{"compound": "ordered Mo0.5W0.5O3", "space_group": "P4mm, #99", "system": "(001) biaxial strain, ε = +2.25%", "method": "WC", "remark": "doubtful: the gap is so narrow that the bands may be crossed or inverted", "calculated smallest direct gap [eV]": 0.147}
{"compound": "1T-hafnium disulfide", "method": "GW (G0W0@PBE)", "calculated band gap [eV]": 1.79, "lab value": "band gap = 2.06 eV (20 K, transmittance and thermoreflectance)"}
{"compound": "NbBiK2O6", "space_group": "Fm-3m, #225", "system": "at the lattice parameters of K2TaNbO6", "method": "GGA-PBEsol", "remark": "doubtful", "mean electronic relative permittivity": 5.496, "long-wavelength refractive index (mean over directions)": 2.344}
{"compound": "HCl", "space_group": "I4mm", "method": "HSE06@PBE", "calculated band gap [eV]": 6.74}
{"compound": "LN-type zinc metastannate", "method": "GGA-PBE", "energy relative to the R32 structure [meV/atom]": -18.66}
{"compound": "AuNaS2", "space_group": "Fdd2, #43", "system": "at the lattice parameters of NaBiS2", "method": "GGA-PBEsol", "density of states within about 0.2 eV of the Fermi level [states/eV per atom]": 0.352}
{"compound": "tetragonal GeS2", "space_group": "I-42d", "method": "HSE06 hybrid DFT", "calculated smallest direct gap [eV]": 3.720}
{"compound": "3R-molybdenum diselenide", "method": "rev-vdW-DF2", "calculated smallest direct gap [eV]": 1.487, "lab value": "MoSe2 (P63/mmc): smallest direct gap = 1.54 eV (spectroscopic ellipsometry)"}
{"compound": "SnGeSiO6", "space_group": "Cc, #9", "method": "r2SCAN meta-GGA", "formation energy [eV/atom]": -2.20}
{"compound": "wurtzite GaN", "space_group": "P63mc", "method": "GGA-PBE", "elastic Debye temperature [K]": 610.7, "lab value": "Debye temperature = 600 K (298 K)"}
{"compound": "Al3In3Au2Co2", "space_group": "Pm, #6", "system": "biaxially strained by +2.4% in the (001) plane, cell otherwise fixed", "method": "GGA-PBE", "energy relative to the unstrained cell [meV/atom]": 13.20, "mean in-plane stress, positive in tension [GPa]": 4.873}
{"compound": "Mn2Co2N", "space_group": "Cmmm", "method": "PET-OMat-S (machine-learned potential)", "lowest optical phonon at the zone centre (negative if imaginary) [cm⁻¹]": 105.2}
{"compound": "Sn3VS8", "system": "ultrathin sheet, biaxial strain ε_∥ = +1.5%", "method": "GGA-PBEsol", "remark": "doubtful: the cells may be in different spin or electronic states, so their differences needn't come from the stated change", "density of states within about 0.2 eV of the Fermi level [states/eV per atom]": 0.324, "spin polarisation near the Fermi level [%]": 88.87, "largest spin moment on one atom [μB]": 0.751, "energy relative to the unstrained cell [meV/atom]": -1.371}
{"compound": "rutile magnesium fluoride", "system": "biaxially strained by -3.6% in the (001) plane, cell otherwise fixed", "method": "r2SCAN+D3(BJ)", "remark": "without LO-TO splitting", "highest zone-center phonon frequency [cm-1]": 591, "lab value": "unstrained MgF2 (P42/mnm): highest zone-centre phonon = 515 cm⁻¹ (polarized Raman scattering at room temperature)"}
{"compound": "Fe2Mn", "space_group": "C2/m, #12", "system": "uniaxial [001] strain of +2.4%, laterally clamped", "method": "GGA-PBEsol", "net magnetic moment [μB/atom]": 0.00}
{"compound": "BCT-zinc oxide", "method": "r2SCAN meta-GGA", "volume [Å³/atom]": 12.3, "lab value": "ZnO (P63mc): volume = 11.90 Å³/atom (293 K, diffraction)"}